DFT results

Calculations on YIrC2 [Amm2] with r²SCAN yield a theoretical band-gap energy of 0.00 eV. Calculations on BiInS3 [R3c] with PW91 yield a theoretical band-gap energy of 1.35 eV. Measurements on BiInS3 (Pnma) find a band gap of 1.3 eV (film, 500 nm, optical absorption). Calculations on AgAl5S8 [F-43m] (at 12 GPa) with optB88-vdW yield a theoretical band-gap energy of 1.65 eV. Calculations on ordered NbW0.5Mo0.5 [Pmm2] (at 4 GPa) with WC yield a theoretical band-gap energy of 0.00 eV. Calculations on BiIn3O6 [R3] (+3% uniaxial strain along [11-20], other dimensions held) with vdW-DF-cx yield a theoretical band-gap energy of 1.61 eV. Calculations on Ru5GeSi2 [P2/m] (-3% biaxial strain in the (100) plane, other dimensions held) with RPBE yield a theoretical band-gap energy of 0.00 eV. With PBE, we obtain for TiO2 [Fd-3m] a theoretical band-gap energy of 3.42 eV. In experiments on TiO2 (anatase, I41/amd), the band gap is 3.2 eV. Calculations on MnFePtNi5 [P4/mmm] (-1.5% biaxial strain in the (100) plane, other dimensions held) with PBEsol yield a theoretical band-gap energy of 0.00 eV. Calculations on GeBiSb3S7 [P3m1] (at 2 GPa) with rVV10 yield a theoretical band-gap energy of 0.26 eV. Calculations on ordered Mg0.5Zn0.5Te [P-4m2] (on the lattice of CdZnTe2) with revPBE+D3 yield a theoretical band-gap energy of 1.80 eV. Calculations on ordered Ge0.5Si0.5O2 [Cmmm] (+2.4% uniaxial strain along [001]) with HSE06@PBE yield a theoretical band-gap energy of 4.77 eV. Calculations on AuInAs2 [P4/mmm] with LDA+SOC yield a theoretical band-gap energy of 0.00 eV. With HSE06, we obtain for ThPdSn [F-43m] a theoretical band-gap energy of 0.55 eV. Calculations on ordered Mg0.5Cd0.25Zn0.25S [P4mm] (at 4.5 GPa) with r²SCAN yield a theoretical band-gap energy of 1.13 eV. Calculations on CsAuBr2Cl [Cm] with HSEsol (remark: doubtful: the step to a band edge, which was taken from another method's bands, may not hold here) yield a theoretical band-gap energy of 0.64 eV. With HSE06@PBE, we obtain for YGaAl2N4 [P-42m] (-0.5% uniaxial strain along [001]) a theoretical band-gap energy of 3.09 eV.